DFT results

| Formula | Space group | System | lab value | Method | Remark | Result |
|---|---|---|---|---|---|---|
| ordered Hf0.5Zr0.5S2 | - | 2D sheet | - | LDA | - | ionization energy 6.5 eV |
| Bi2YO4Cl | P4/mmm | under biaxial strain of +2.25% in the (110) plane, other dimensions fixed | - | LDA | - | E(ε) − E(0) 9.999 meV atom⁻¹; average in-plane normal stress (+ tensile, − compressive) 4.197 GPa |
| CoAgZn2 | P4/mmm | +1% biaxial strain in the (001) plane, other dimensions held | - | GGA-PBE | - | mean nearest-neighbor separation 2.587 angstrom; shortest Zn–neighbor distance in the first coordination shell 2.505 angstrom; maximum distance from Zn to its first-shell neighbors 2.893 angstrom |
| ordered Ge0.75Si0.25O2 | C2 | - | - | LDA | - | hole effective mass (harmonic mean over directions) 2.861 mₑ |
| SiO2 | P6222 | - | - | LDA | doubtful: it includes the strain energy of another functional's geometry | relative energy vs. the P6322 polymorph -3.43 meV atom⁻¹ |
| ZrHf2S6 | C2/m | biaxially strained by +3% in the (001) plane | - | PBE+D3(BJ) | - | maximum distance from S to its first-shell neighbors 2.583 angstrom; out-of-plane strain ε_⊥ for the (001) orientation -1.272 % |
| ordered RuGe0.5Si0.5 | P4/mmm | - | - | GGA-PBE | - | cell parameter a 4.225 angstrom; unit-cell edge length c 2.987 angstrom; density 9.432 g/cm3; mean nearest-neighbor separation 2.587 angstrom |
| ScGa4InN6 | P3m1 | - | - | MACE-MPA-0 (machine-learned potential) | - | modulus of rigidity (Hill average) 56.62 GPa; E_VRH 147.9 GPa; C11 227.6 GPa; C12 78.06 GPa; C13 67.50 GPa; C33 261.7 GPa |
| ordered InP0.75As0.25 | P3m1 | - | - | GFN1-xTB (tight binding) | without LO-TO splitting | top zone-centre optical mode 346 cm^-1 |
| ordered W0.25Mo0.75Se0.75Te1.25 | Pm | biaxially strained by -1.5% in the (001) plane | - | r²SCAN | - | average DOS within approximately ±0.4 eV of the Fermi level 0.244 states/eV per atom |
| Mg3Ni3As4 | P-43m | - | - | revTPSS | doubtful: it includes the strain energy of another functional's geometry | heat of formation -0.2 eV/atom |
| LaAsTe | Pnma | biaxially strained by +3.6% in the (001) plane | unstrained LaAsTe (Pnma): volume 28.05 Å³/atom (153 K, diffraction) | GGA-PBE | - | volume per atom 30 Å³ per atom |